Calculated properties

cubic RbMgCl3 was studied in r²SCAN+rVV10, where its atomic volume equals 24.6 Å³/atom. In experiments on RbMgCl3 (P63/mmc), the volume is 25.54 Å³/atom (diffraction). Hg2Ta2O7 (mercury tantalum oxide) (space group Fd-3m) was studied in r²SCAN, where its atomic volume equals 13.1 Å³/atom. Within r²SCAN+rVV10, PbInCl7 (lead indium chloride) (space group C2/m) is found to have an atomic volume of 27.5 Å³/atom. CaPoO3 (space group Pnma) was studied in r²SCAN, where its atomic volume equals 14.7 Å³/atom. Within r²SCAN, intermetallic Gd3Y2Pt2Pb (space group Fmm2) is found to have an atomic volume of 26.7 Å³/atom. SrSc2Sb (strontium scandium antimonide) (space group Cmcm) was studied in r²SCAN+rVV10, where its atomic volume equals 28.9 Å³/atom. Within r²SCAN, HfTiN2 (space group P63/mmc) is found to have an atomic volume of 10.7 Å³/atom. zinc-blende BeSe was studied in r²SCAN+rVV10, where its atomic volume equals 17.1 Å³/atom. Ni11In2Te4 (nickel indium telluride) (space group Amm2) was studied in r²SCAN+rVV10, where its atomic volume equals 15.7 Å³/atom. Within r²SCAN+rVV10, SnSe2 (space group P-3c1) is found to have an atomic volume of 27.9 Å³/atom. Experimentally, SnSe2 (P-3m1) has a volume of 25.74 Å³/atom (diffraction). YInF6 (yttrium indium fluoride) (space group P-6) was studied in r²SCAN+rVV10, where its atomic volume equals 12.4 Å³/atom. Within r²SCAN+D4, Zn3SbI3 (space group Amm2) is found to have an atomic volume of 33.5 Å³/atom.